Crystal  Symmetry  Case  Functional  Result  experiment
cubic perovskite potassium tantalum oxide  -  -3% uniaxial strain along [111]  r²SCAN  lowest q = 0 optical phonon frequency ν_opt (minus sign if imaginary) 48.30 1/cm; ε∞ (isotropic average) 4.902; directionally averaged long-wavelength refractive index 2.214; linear birefringence (e-ray index minus o-ray index) -0.032  unstrained KTaO3 (Pm-3m): electronic permittivity 4.3 (single crystal, infrared reflectivity); unstrained KTaO3 (cubic perovskite, Pm-3m): refractive index 2.24 (at 633 nm, 298 K)
LaNbO4 (lanthanum orthoniobate)  P-4m2  -  r²SCAN  lowest q = 0 optical phonon frequency ν_opt (minus sign if imaginary) -238.7 1/cm  -
Y3Sc2InN6  P3m1  -  PET-OMat-S (machine-learned potential)  lowest q = 0 optical phonon frequency ν_opt (minus sign if imaginary) 69.02 1/cm  -
RuCoAl2  P4/mmm  +2.25% shear strain between [110] and [001]  PBEsol  lowest q = 0 optical phonon frequency ν_opt (minus sign if imaginary) 182.7 1/cm  -
antiperovskite Y3InC  -  -  r²SCAN  lowest q = 0 optical phonon frequency ν_opt (minus sign if imaginary) 99.97 1/cm  -
BN  -  sheet, -2.4% uniaxial strain along a shortest lattice vector  non-SCC DFTB+LJ (tight binding)  lowest q = 0 optical phonon frequency ν_opt (minus sign if imaginary) 702.3 1/cm  -
akimotoite (MgSiO3)  R-3  +2% uniaxial strain along [0001], other dimensions held  r2SCAN+rVV10  lowest q = 0 optical phonon frequency ν_opt (minus sign if imaginary) 276.6 1/cm  -
B3Ta3N8  Pm  -  PET-OMat-S+D3(BJ) (machine-learned potential)  lowest q = 0 optical phonon frequency ν_opt (minus sign if imaginary) -135.5 1/cm  -
Na3AuO  Pm-3m  -  PBEsol  lowest q = 0 optical phonon frequency ν_opt (minus sign if imaginary) 84.17 1/cm; linear birefringence (e-ray index minus o-ray index) 0.000  -
PdSnSe  P2_13  -  MACE-MPA-0 (machine-learned potential)  lowest q = 0 optical phonon frequency ν_opt (minus sign if imaginary) 64.52 1/cm  -
BeGeCTe  I2_12_12_1  -  PET-MAD-S 1.6 (machine-learned potential)  lowest q = 0 optical phonon frequency ν_opt (minus sign if imaginary) 108.3 1/cm  -
gamma-silver sulfoiodide  -  -  PBEsol  lowest q = 0 optical phonon frequency ν_opt (minus sign if imaginary) 48.88 1/cm  -